First-principles data

Within LDA, ScInGa2O6 in R3, no. 146 (R3 configuration, 50% heteroatomic pairs) (remark: doubtful: it includes the strain energy of another functional's geometry) is found to have a ΔE relative to the R3 ordered structure (54% unlike pairs) of 1.372 meV/atom.
LiNbO2S in Cc, no. 9 (biaxial ε_∥ = +2.25%, (001) plane) was studied in HSE06@PBE, where its calculated band gap E_g equals 1.7 eV.
LiSrGaP2 in I-4m2 was studied in r²SCAN, where its calculated minimum direct energy gap equals 1.178 eV.
A sheet of HfPtSSe3 was studied in GLLB-SC, where its effective mass of electrons equals 0.45 m_0.
hexagonal close-packed Al (shear strain of +1.5% between the [1-100] and [11-20] directions) was studied in PET-OMAD-S (machine-learned potential), where its strain energy equals 0.330 meV/atom and its shear stress equals 0.448 GPa.
W2NbCN2 in Cm (Cm order with 67% unlike pairs) was studied in rev-vdW-DF2 (remark: doubtful: it includes the strain energy of another functional's geometry), where its formation energy equals -0.5 eV/atom.
Mn3NiN in P4/mmm, no. 123 (under uniaxial strain of -0.5% in the [110] direction) was studied in GGA-PBEsol, where its V/N equals 10 Å³/atom. Measurements on unstrained Mn3NiN (Pm-3m) find a volume of 11.74 Å³/atom (diffraction).
Sn2GeC in I2_12_12_1, no. 24 (biaxial ε_∥ = +2.4%, (001) plane) was studied in GGA-PBEsol, where its a equals 5.689 Å, its lattice parameter b equals 5.847 Å, its lattice parameter c equals 10.23 Å, its crystal density equals 6.284 g/cm³, its mean nearest-neighbour distance equals 2.261 Å and its min. Sn–1NN distance equals 2.236 Å.